{"formula": "hexagonal PdNi5", "sg": "P-6m2", "xc": "SevenNet-l3i5 (machine-learned potential)", "lowest optical phonon at the zone centre (negative if imaginary) [cm⁻¹]": 59.99}
{"formula": "cubic AuSn3", "sg": "Pm-3m", "xc": "GGA-PBEsol", "lowest optical phonon at the zone centre (negative if imaginary) [cm⁻¹]": 40.86}
{"formula": "wurtzite indium antimonide", "case": "[0001]–[11-20] shear strain: +1.5%", "xc": "GGA-PBEsol", "lowest optical phonon at the zone centre (negative if imaginary) [cm⁻¹]": 28.13}
{"formula": "HgZn3S3Se", "sg": "P3m1", "xc": "GGA-PBE", "lowest optical phonon at the zone centre (negative if imaginary) [cm⁻¹]": 23.21}
{"formula": "tetragonal AlAsO4 (aluminum arsenate)", "sg": "I-4", "xc": "vdW-DF-C09", "lowest optical phonon at the zone centre (negative if imaginary) [cm⁻¹]": 158.0}
{"formula": "HfPtS4", "sg": "P2/m", "xc": "optB88-vdW", "lowest optical phonon at the zone centre (negative if imaginary) [cm⁻¹]": -75.78}
{"formula": "tetragonal LaB2", "sg": "I4/mmm", "xc": "PBE+D3(BJ)", "lowest optical phonon at the zone centre (negative if imaginary) [cm⁻¹]": 158.1}
{"formula": "trigonal Hf2ZrSe6", "sg": "P-3m1", "case": "under biaxial strain of +1.6% in the (0001) plane", "xc": "PBE+D3(BJ)", "lowest optical phonon at the zone centre (negative if imaginary) [cm⁻¹]": 20.70}
{"formula": "CuAu-ordered AlGaN2", "xc": "SevenNet-l3i5 (machine-learned potential)", "lowest optical phonon at the zone centre (negative if imaginary) [cm⁻¹]": 245.2}
{"formula": "tetragonal NbP (niobium phosphide)", "sg": "I4_1md", "case": "+1.5% biaxial (100) strain at constant perpendicular cell length", "xc": "PET-MAD-S 1.6 (machine-learned potential)", "lowest optical phonon at the zone centre (negative if imaginary) [cm⁻¹]": 169.5}
{"formula": "γ-germanium nitride", "case": "+1.5% biaxial (001) strain at constant perpendicular cell length", "xc": "PET-MAD-S 1.6 (machine-learned potential)", "lowest optical phonon at the zone centre (negative if imaginary) [cm⁻¹]": 139.9}
{"formula": "monoclinic Ti4PtZn", "sg": "C2/m", "xc": "SevenNet-0 (machine-learned potential)", "lowest optical phonon at the zone centre (negative if imaginary) [cm⁻¹]": 25.67}
{"formula": "tetragonal RhIrAl2", "sg": "P4/mmm", "xc": "r2SCAN meta-GGA", "lowest optical phonon at the zone centre (negative if imaginary) [cm⁻¹]": 127.1}
{"formula": "AuScPb2", "sg": "Fm-3m", "xc": "PET-MAD-S 1.6 (machine-learned potential)", "lowest optical phonon at the zone centre (negative if imaginary) [cm⁻¹]": 35.43}
{"formula": "cubic perovskite strontium stannate", "xc": "GGA-PBEsol", "lowest optical phonon at the zone centre (negative if imaginary) [cm⁻¹]": 55.48}
{"formula": "orthorhombic CuAlSn2O6", "sg": "Pmm2", "xc": "MACE-MPA-0 (machine-learned potential)", "lowest optical phonon at the zone centre (negative if imaginary) [cm⁻¹]": -159.1}
{"formula": "HgZnSSe", "sg": "R3m", "xc": "GGA-PBEsol", "lowest optical phonon at the zone centre (negative if imaginary) [cm⁻¹]": 35.31}
{"formula": "trigonal CdZnS2", "sg": "P3m1", "case": "under biaxial strain of +1.5% in the (0001) plane", "xc": "GGA-PBE", "lowest optical phonon at the zone centre (negative if imaginary) [cm⁻¹]": 36.13}
{"formula": "trigonal Cd3Se2Te", "sg": "P3m1", "case": "+3% biaxial (0001) strain at constant perpendicular cell length", "xc": "bond-order (force field)", "lowest optical phonon at the zone centre (negative if imaginary) [cm⁻¹]": 47.65}
{"formula": "orthorhombic Ba4MgZnAs4", "sg": "I222", "xc": "PET-OMat-S (machine-learned potential)", "lowest optical phonon at the zone centre (negative if imaginary) [cm⁻¹]": 55.03}
{"formula": "cubic NiCo2Si", "sg": "Fm-3m", "xc": "GGA-PBEsol", "lowest optical phonon at the zone centre (negative if imaginary) [cm⁻¹]": 188.3}
{"formula": "trigonal Hg2Cd4Se3Te3", "sg": "P3m1", "xc": "r²SCAN+D3(BJ)", "lowest optical phonon at the zone centre (negative if imaginary) [cm⁻¹]": 15.94}
{"formula": "tetragonal LaTaO4 (lanthanum tantalate)", "sg": "I-4m2", "experimental value": "LaTaO4 (monoclinic P21/c): electronic permittivity 4.63 (ceramic, 300 K, infrared reflectivity fit)", "xc": "GGA-PBE", "lowest optical phonon at the zone centre (negative if imaginary) [cm⁻¹]": -114.1, "mean electronic relative permittivity": 4.646, "long-wavelength refractive index (mean over directions)": 2.155, "birefringence (extraordinary less ordinary index)": -0.101}
{"formula": "rhombohedral Al2AsSb", "sg": "R3m", "case": "under biaxial strain of +1.5% in the (0001) plane", "xc": "PBE+D3", "lowest optical phonon at the zone centre (negative if imaginary) [cm⁻¹]": 61.34}
{"formula": "TaNbBi2", "sg": "Imm2", "xc": "DFT-LDA", "lowest optical phonon at the zone centre (negative if imaginary) [cm⁻¹]": 81.62}
{"formula": "GeBi2Te4", "case": "sheet", "xc": "PET-MAD-S 1.6 (machine-learned potential)", "lowest optical phonon at the zone centre (negative if imaginary) [cm⁻¹]": 27.90}
{"formula": "trigonal Cu2InScO4", "sg": "P-3m1", "xc": "PBE+U+D3(BJ)", "lowest optical phonon at the zone centre (negative if imaginary) [cm⁻¹]": 35.14}
{"formula": "rhombohedral germanium selenide", "xc": "GGA-PBEsol", "lowest optical phonon at the zone centre (negative if imaginary) [cm⁻¹]": 75.01}
{"formula": "hexagonal SrAu5", "sg": "P6/mmm", "xc": "r2SCAN meta-GGA", "lowest optical phonon at the zone centre (negative if imaginary) [cm⁻¹]": 42.19}
{"formula": "trigonal CaMg2PBi", "sg": "P3m1", "case": "under biaxial strain of +3.6% in the (11-20) plane", "xc": "MACE-MPA-0+D3(BJ) (machine-learned potential)", "lowest optical phonon at the zone centre (negative if imaginary) [cm⁻¹]": 94.60}
{"formula": "tetragonal KMgAs", "sg": "P4/nmm", "case": "under biaxial strain of -1.5% in the (100) plane", "xc": "PW91", "lowest optical phonon at the zone centre (negative if imaginary) [cm⁻¹]": 96.85}
{"formula": "trigonal CaCd2P2", "sg": "P-3m1", "case": "under uniaxial strain of +1.6% in the [11-20] direction, other dimensions fixed", "xc": "GGA-PBEsol", "lowest optical phonon at the zone centre (negative if imaginary) [cm⁻¹]": 73.66}